First-principles data

Q: What does DFT-LDA give for B2 FeCo (+1.5% biaxial strain parallel to (110))?
A: The total magnetic moment per atom is 2.2 μB per atom.
Experimentally, unstrained FeCo (Pm-3m) has a saturation moment per atom of 2.4 μB (nearly complete atomic order).

Q: What does DFT (r2SCAN) give for CePt2Zn3 (P6/mmm)?
A: The total magnetic moment per atom is 0.2 μB per atom.

Q: What does DFT (r2SCAN) give for Al2CoSO8 (Cmmm, no. 65) (+0.8% biaxial strain parallel to (001))?
A: The total magnetic moment per atom is 0.1 μB per atom.

Task: estimate the DFT (PBEsol) result for SrFe2O6 (P63/mcm) (on the lattice of SrRu2O6).
Answer: total magnetic moment per atom 0.7 μB per atom

Task: estimate the MS1 result for CoRhTiGe (R3m, no. 160) (+1.6% biaxial strain parallel to (0001)).
Answer: total magnetic moment per atom 0.0 μB per atom

Q: What does DFT (PBEsol) give for Ni5Pd4CoFe (Cm, no. 8)?
A: The total magnetic moment per atom is 0.8 μB per atom.

Task: estimate the DFT (PBEsol) result for Ni2Fe3 (R-3m, no. 166) (remark: doubtful).
Answer: total magnetic moment per atom 0.5 μB per atom
Measurements on Fe0.6Ni0.4 (alloy, Fm-3m) find a saturation moment per atom of 1.673 μB (5 K, SQUID magnetometry).

Q: What does MS-PBEl give for copper(II) aluminate (P-42m, no. 111)?
A: The total magnetic moment per atom is 0.1 μB per atom.

Q: What does r²SCAN+rVV10+SOC give for C12H14MnN4O14 (P-1)?
A: The total magnetic moment per atom is 0.1 μB per atom.

Task: estimate the DFT (r2SCAN) result for TiMn2ZnO6 (R3, no. 146) (under biaxial strain of +1.5% in the (0001) plane, other dimensions fixed).
Answer: total magnetic moment per atom 0.2 μB per atom

Task: estimate the DFT-LDA result for manganese aluminium boride MAB phase (+2.4% biaxial strain parallel to (100)).
Answer: total magnetic moment per atom 0.2 μB per atom

Q: What does DFT (PBEsol) give for Co4Ag3 (R-3m) (-0.75% uniaxial strain along [11-20])?
A: The total magnetic moment per atom is 1.0 μB per atom.

Q: What does OFR2 give for Cu2Co2MoTa3 (P4mm, no. 99)?
A: The total magnetic moment per atom is 0.3 μB per atom.

Q: What does AM05 give for Rh2MnMg (R-3m, no. 166)?
A: The total magnetic moment per atom is 0.0 μB per atom.

Task: estimate the DFT (r2SCAN) result for RuSrTeO6 (P312, no. 149) (under biaxial strain of -2.25% in the (0001) plane, other dimensions fixed).
Answer: total magnetic moment per atom 0.2 μB per atom

Q: What does DFT-LDA give for MnIrO4 (C2/m)?
A: The total magnetic moment per atom is 0.4 μB per atom.

Task: estimate the MS1 result for Rb2AgCrI6 (P-3m1).
Answer: total magnetic moment per atom 0.3 μB per atom

Task: estimate the mBEEF result for NiPtCo2Fe6 (P4mm, no. 99).
Answer: total magnetic moment per atom 2.2 μB per atom

Q: What does SCAN give for Ir2RuCr (P4/mmm, no. 123) (at the lattice parameters of NbRuIr2) (remark: doubtful)?
A: The total magnetic moment per atom is 0.2 μB per atom.

Q: What does SCAN+rVV10 give for FeCuAl (P4/nmm) (spins up-up-down-down)?
A: The total magnetic moment per atom is 0.0 μB per atom.

Task: estimate the DFT (r2SCAN) result for FeRhMnHf (F-43m, no. 216).
Answer: total magnetic moment per atom 1.3 μB per atom

Q: What does TM give for Mn2LaSi2N (Cmmm, no. 65) ([100] axis strained uniaxially by -0.5%)?
A: The total magnetic moment per atom is 0.0 μB per atom.

Q: What does WC give for FePd3 (Pmmn) (spins up-down-up-down)?
A: The total magnetic moment per atom is 0.0 μB per atom.
Experimentally, FePd3 (Pm-3m) has a saturation moment per atom of 1.09 μB (experimental moment per formula unit).

Q: What does DFT (PBEsol) give for Pd6MnZr (P4/mmm, no. 123)?
A: The total magnetic moment per atom is 0.5 μB per atom.